CuNa2Si5Sr3YZn4 in R3m, #160 by r2SCAN+rVV10 → cell volume per atom 21.8 Å³/atom
Co3Ge6NiTe6 in R-3, #148 by r2SCAN meta-GGA → cell volume per atom 21.0 Å³/atom
MoO6W in Pc, #7 by r2SCAN meta-GGA → cell volume per atom 13.4 Å³/atom
15R-zinc sulphide in R3m, #160 by HSE06+D3 → cell volume per atom 19.2 Å³/atom; vs experimental value: volume 19.85 Å³/atom (15-layer polytype, diffraction)